Calculated properties

We ran PBE+D4 on In2Te3 (R-3m) and found that its mean atomic volume is 30.3 A^3/atom. When In2Te3 (F-43m) is measured, the volume is 35.18 Å³/atom (diffraction).
We ran MACE-MPA-0 (machine-learned potential) on TiRuNb2O8 (C222) and found that its mean atomic volume is 12.6 A^3/atom.